{"formula": "orthorhombic H2HgSiO4", "sg": "#26", "xc": "HSE06@PBE", "calculated minimum vertical band gap [eV]": 2.319}
{"formula": "rhombohedral AlGaO3", "sg": "#161", "case": "+1.2% biaxial strain in the (0001) plane", "expt.": "AlGaO3 (alloy, R-3c): band gap = 6.45 eV (film, XPS energy-loss onset)", "xc": "PBE", "calculated minimum vertical band gap [eV]": 3.828}
{"formula": "rhombohedral MgSrOS", "sg": "#160", "case": "at 12 GPa", "xc": "HSE06@PBE", "calculated minimum vertical band gap [eV]": 3.607}
{"formula": "Ru4Ge3Sn", "sg": "R3", "case": "+2.4% biaxial strain in the (0001) plane", "xc": "r2SCAN+rVV10", "remark": "doubtful: the gap is so narrow that the bands may be crossed or inverted", "calculated minimum vertical band gap [eV]": 0.164}
{"formula": "trigonal ScY3O6", "sg": "#156", "xc": "HSE06", "calculated minimum vertical band gap [eV]": 5.858}
{"formula": "tetragonal ordered Hf0.5Zr0.5O2", "sg": "#115", "case": "-1.6% biaxial strain in the (001) plane", "xc": "GW (G0W0@LDA)", "calculated minimum vertical band gap [eV]": 6.261}
{"formula": "CuAu-ordered GaAs0.5P0.5", "case": "-1.5% biaxial strain in the (001) plane", "expt.": "GaAs0.5P0.5 (alloy, F-43m): smallest direct gap = 2.04 eV (polycrystal, 1e+17 carriers per cm³, 300 K, electroreflectance)", "xc": "PBE0@PBE", "calculated minimum vertical band gap [eV]": 2.700}
{"formula": "rhombohedral gallium arsenide (GaAs)", "sg": "#166", "case": "on the lattice of GaP", "expt.": "unstrained GaAs (zincblende, F-43m): band gap = 1.4 eV", "xc": "PBEsol+D3(BJ)", "calculated minimum vertical band gap [eV]": 0.977}
{"formula": "Na2CuP", "sg": "Cmcm", "xc": "PBE", "calculated minimum vertical band gap [eV]": 0.798}
{"formula": "tetragonal SrLi4Se2I2", "sg": "#123", "xc": "GW (G0W0@PBE)", "calculated minimum vertical band gap [eV]": 3.855}
{"formula": "wurtzite aluminum phosphide", "expt.": "AlP (zincblende, F-43m): smallest direct gap = 3.62 eV (300 K, excitonic gap, photoluminescence)", "xc": "SCAN", "calculated minimum vertical band gap [eV]": 2.944}
{"formula": "trigonal ordered InP0.5As0.5", "sg": "#156", "xc": "HSE06", "calculated minimum vertical band gap [eV]": 0.416}